TiZnGa (P63/mmc) by DFT-r2SCAN -> formation energy per atom -0.4 eV atom⁻¹
Ca4Sn3O10 (I4/mmm) by SevenNet-0 (machine-learned potential) -> formation energy per atom -2.2 eV atom⁻¹
HgMgSeTe (P3m1) by DFT-r2SCAN -> formation energy per atom -0.7 eV atom⁻¹
MgCu4P2 (P42/mnm) by MACE-MPA-0 (machine-learned potential) -> formation energy per atom -0.2 eV atom⁻¹
La3Ni2C6 (I4/mmm) by DFT (LDA) (remark: doubtful: it includes the strain energy of another functional's geometry) -> formation energy per atom 0.8 eV atom⁻¹
CrMn2Ir (Fm-3m) by DFT-r2SCAN (remark: doubtful: the run may have ended in a false, metastable or unconverged electronic or spin state) -> formation energy per atom 0.1 eV atom⁻¹
Co2Pt2Ni3 (R-3m) by PET-OMat-S (machine-learned potential) -> formation energy per atom 0.0 eV atom⁻¹
AcCd2BiO6 (R3), R3 order with 50% unlike pairs by DFT-r2SCAN -> formation energy per atom -1.8 eV atom⁻¹
BaScAgTe3 (Cmcm) by PET-OMAD-S (machine-learned potential) -> formation energy per atom -1.1 eV atom⁻¹
HfZrTiO6 (P3m1) by DFT-PBEsol -> formation energy per atom -3.3 eV atom⁻¹
Pb2Cd2SeTe3 (Pmm2) by PET-MAD-S 1.6 (machine-learned potential) -> formation energy per atom -0.5 eV atom⁻¹
Mg4RhCu2Ag (R-3m) by SevenNet-0 (machine-learned potential) -> formation energy per atom -0.3 eV atom⁻¹
Ba3V2O3S4 (P63) by DFT-r2SCAN -> formation energy per atom -2.4 eV atom⁻¹
dinickel nitride (P42/mnm) by RPA@r2SCAN -> formation energy per atom 0.3 eV atom⁻¹
Ti3Br2Cl4 (P3m1) by r2SCAN+D3(BJ) -> formation energy per atom -1.7 eV atom⁻¹
M'-lutetium tantalate by rSCAN (remark: doubtful: it includes the strain energy of another functional's geometry) -> formation energy per atom -3.6 eV atom⁻¹
Ga7AlTe2Se6 (P3m1) by rev-vdW-DF2 -> formation energy per atom -0.5 eV atom⁻¹
Mo6PtNi2 (P-3m1) by DFT-r2SCAN (remark: doubtful: it includes the strain energy of another functional's geometry) -> formation energy per atom 0.2 eV atom⁻¹
molybdenum disilicide (Pnma) by MS0 -> formation energy per atom -0.3 eV atom⁻¹; vs observed: MoSi2 (I4/mmm): formation enthalpy = -137.1 kJ/mol (298 K, combustion calorimetry)
Pb4STe3 (R-3m), R3m order with 12% unlike pairs by DFT-PBEsol -> formation energy per atom -0.4 eV atom⁻¹
Mg3Cd3Se2Te4 (P3m1) by MACE-MPA-0 (machine-learned potential) -> formation energy per atom -0.8 eV atom⁻¹
Zr4SiN5 (R-3m) by DFT-PBEsol -> formation energy per atom -1.5 eV atom⁻¹
Zr10PdPt (C2/m) by PET-OMAD-S (machine-learned potential) -> formation energy per atom -0.3 eV atom⁻¹
C2N2Se4 (P21/c) by optB88-vdW (remark: doubtful: it includes the strain energy of another functional's geometry) -> formation energy per atom 0.4 eV atom⁻¹